Calculated properties

HSE06 gives the (010) surface of Ca2MgS3 (space group Immm) (13.8 Å film) a computed smallest direct gap of 3.806 eV.
HSE06 predicts that the (100) face of Al1 Au2 Ti5 (space group I4/mmm) (8.0 Å thick film) has a computed energy band gap of 0.0 eV.
r²SCAN predicts that a neutral chlorine-site vacancy (V_Cl) (site 1 of 2) in Ag1 Cl6 Li1 Pb2 (space group R3) (periodic cell with 40 atoms) has an average nearest-neighbor outward relaxation at the defect site of -0.194 Å and a largest displacement of a host atom of 1.006 Å.
AM05 gives C8 Ge4 Hf15 Ti1 Zn4 (space group P3m1) a near-Fermi-level density of states (DOS, window half-width ≈ 0.4 eV) of 0.447 states/eV per atom.
r2SCAN0 predicts that a neutral germanium-site vacancy (V_Ge) in Ag2 Ge1 In2 Se6 (space group Cc) (periodic cell with 44 atoms) has a computed width of the largest electronic gap close to E_F of 1.980 eV and a computed energy separation between the highest filled and lowest empty states of 1.980 eV. Experiment gives undoped Ag2 Ge1 In2 Se6 (Cc) a band gap of 1.62 eV (100 K, optical absorption edge).
HSEsol gives the (112̄0) face of Cu4 P2 Sc1 (space group R3̄m) (9.8 Å thick film) a near-Fermi-level density of states (DOS, window half-width ≈ 0.2 eV) of 0.214 states/eV per atom.
WC predicts that Mn3Fe2Si3 (space group P63/mcm) has a near-Fermi-level density of states (DOS, window half-width ≈ 0.4 eV) of 0.772 states/eV per atom, an electron spin polarization in an energy window around E_F of -40.14 % and a highest spin moment of any atom of 2.887 μ_B.
r2SCAN+SOC predicts that the (112̄0) face of Ag2 Ge2 La1 Sr1 (space group P3̄m1) (6.8 Å thick film) has a vacuum work function of 3.7 eV.
PET-MAD-S 1.6 (machine-learned potential) gives Ag8 Al3 Ga1 (space group Cm) a v_t (polycrystal) of 1.474 km s⁻¹ and a θ_D from elastic constants of 194.4 K.
HSE06 gives the (101̄1) face of Al6 Cu1 La2 Si4 (space group R3̄m) (10.8 Å thick film) a near-Fermi-level density of states (DOS, window half-width ≈ 0.2 eV) of 0.262 states/eV per atom.
SCAN+rVV10 gives Bi substituting for Pt in SnPtS3Se (space group C2/m) (1 in 8) (remark: doubtful: it includes the strain energy of another functional's geometry) an energy of substitution of 1.7 eV.
r2SCAN+SOC gives Cl substituting for S (site 4 of 4) in Pb6SnS7 (space group Immm) (1 in 14) a computed energy separation between the highest filled and lowest empty states of 0.000 eV.
PBEsol predicts that a strontium dopant on an yttrium site (Sr_Y) in C1 Fe1 Y1 (space group P4₂/mmc) (1 in every 8 substituted) (remark: doubtful) has a total magnetization of the cell of 9.285 μ_B.
PET-MAD-S 1.6 (machine-learned potential) predicts that Al2 N1 Y6 (space group Fm3̄m) has a lowest Γ-point phonon frequency excluding acoustic modes (imaginary reported as negative) of 47.97 cm⁻¹.
HSE06 predicts that the (100) surface of CoPt2Ni (space group I4/mmm) (9.4 Å film) has a computed energy band gap of 0.0 eV.
r2SCAN+SOC predicts that the (100) face of Fe2 Ge2 Np1 (space group I4/mmm) (4.0 Å thick film) (remark: doubtful: it includes the strain energy of another functional's geometry) has a surface energy γ of 1.4 J/m^2.
PBEsol gives a mercury dopant on a copper site (Hg_Cu) in 3R-YCuO₂ (1 in every 7 substituted) an energy of substitution of 1.5 eV.
HSE06+D3(BJ) gives a tantalum dopant on a hafnium site (Ta_Hf) (site 1 of 3) in Hf3 Se9 Te1 Ti2 (space group P3m1) (1 in every 9 substituted) a near-Fermi-level density of states (DOS, window half-width ≈ 0.4 eV) of 0.214 states/eV per atom.
SOGGA gives Al substituting for Zn in Zn2SiO5 (space group Cm) (1 in 8) a total magnetization of the cell of 1.001 μ_B and a highest spin moment of any atom of 0.530 μ_B.
r²SCAN predicts that Ba3 Ga2 Ge6 Pd3 Si1 (space group Fmm2) has a mean atomic volume of 22 Å^3/atom.
LDA gives a neutral arsenic-site vacancy (V_As) (site 4 of 4) in a sheet of germanium diarsenide (periodic cell with 48 atoms) an electron affinity of 4.9 eV.
HSE06 predicts that the (112̄0) face of Ag1 Au1 La1 Pd1 (space group R3m) (11.5 Å thick film) has a vacuum work function of 3.6 eV.
LDA predicts that a bismuth dopant on a tin site (Bi_Sn) (site 2 of 2) in Se10 Sn4 Ta1 (space group P3̄m1) (1 in every 12 substituted) has a near-Fermi-level density of states (DOS, window half-width ≈ 0.4 eV) of 0.273 states/eV per atom.
PBEsol gives the (101̄0) face of B3 Os2 (space group P6₃/mmc) (7.6 Å thick film) a computed energy band gap of 0.0 eV.
PBEsol gives F2 H3 K5 (space group C2/m) a lowest Γ-point phonon frequency excluding acoustic modes (imaginary reported as negative) of 82.17 cm⁻¹.
PBEsol predicts that Ta7 W1 (space group Cmmm) has a mean atomic volume of 17 Å^3/atom.
r2SCAN+D3(BJ) gives Al15 Au32 Ge1 (space group I4/mmm) a near-Fermi-level density of states (DOS, window half-width ≈ 0.4 eV) of 0.225 states/eV per atom.
r²SCAN predicts that an arsenic dopant on a selenium site (As_Se) (next to 3 Al) in a sheet of Al1 In1 Se3 (8.33% As doping) (remark: doubtful) has a vacuum work function of 6.5 eV.
r²SCAN predicts that Mn substituting for Co (next to 9 Co and 3 Ir) in IrCo5 (space group P-62m) (1 in 30) has a near-Fermi-level density of states (DOS, window half-width ≈ 0.4 eV) of 0.838 states/eV per atom, an electron spin polarization in an energy window around E_F of -60.56 %, a total magnetization of the cell of 60.47 μ_B and a highest spin moment of any atom of 3.461 μ_B.
WC gives a neutral gold-site vacancy (V_Au) in Al1 Au1 Ni1 Zr1 (space group P6̄m2) (pure-element reservoirs, 32-atom supercell) (remark: doubtful: it includes the strain energy of another functional's geometry) a formation energy of 2.3 eV.
HSE06 predicts that Al substituting for Ni in LaRhNiP2 (space group Cmme) (1 in 6) has an energy of substitution of 1.7 eV.
HSE06 gives a (100) film of Co1 O6 Pt1 Sr2 (around 8 angstroms thick, outermost oxygen swapped out for selenium) a total magnetic moment per atom of 0.4 Bohr magnetons per atom.